DFT results

Calculations on Bi2S3 (space group Pccn) with vdW-DF-cx yield a calculated band gap of 1.51 eV. Measurements on Bi2S3 (Pnma) find an optical gap of 1.26 eV (at room temperature, by diffuse reflectance, on a powder).
Calculations on MgMnMo2O8 (space group P2) (+0.5% equibiaxial strain in (010)) with r2SCAN meta-GGA yield a calculated band gap of 0.93 eV.
Calculations on NOZr4 (space group I41md) with DFT-LDA yield a calculated band gap of 0.00 eV.
Calculations on C2N2S3 (space group Pnma) (at p = 6 GPa) with evGW0@r²SCAN yield a calculated band gap of 4.34 eV.
With HSE06 hybrid DFT, we obtain for Fe4Si4U (space group I4/m) (+3.6% equibiaxial strain in (001)) (remark: not the ground state) a calculated band gap of 0.00 eV.
With HSE06 hybrid DFT, we obtain for Ge2MoV2 (space group P4/mbm) (+1% equibiaxial strain in (110)) a calculated band gap of 0.00 eV.
Calculations on Pt5Zn3 (space group Pbam) with HSE03 yield a calculated band gap of 0.00 eV.
With HSE06 hybrid DFT, we obtain for Ag2K2Se4Ti (space group C222) a calculated band gap of 2.21 eV.
Calculations on Al2Ge3Zr5 (space group R-3m) with DFT-LDA yield a calculated band gap of 0.00 eV.
Calculations on STe4Zn5 (space group Imm2) with r2SCAN meta-GGA yield a calculated band gap of 1.47 eV.
With DFT-LDA, we obtain for AsSe5Zr4 (space group C2/m) (+1.2% equibiaxial strain in (001)) a calculated band gap of 0.00 eV.
With PBEsol+DMFT, we obtain for CCr4Cu2N (space group Pmm2) a calculated band gap of 0.00 eV.
With vdW-DF, we obtain for Cu3S4Zn (space group P-43m) a calculated band gap of 0.00 eV.
With r2SCAN meta-GGA, we obtain for AgAl5Ti4 (space group P4/mmm) (under uniaxial strain of +2.4% in the [001] direction) a calculated band gap of 0.00 eV.
With r2SCAN meta-GGA, we obtain for Ag3AsSSe3 (space group Cm) a calculated band gap of 0.27 eV.
Calculations on C8H8OSe2 (space group P-1) with HSE06+D3 yield a calculated band gap of 2.59 eV.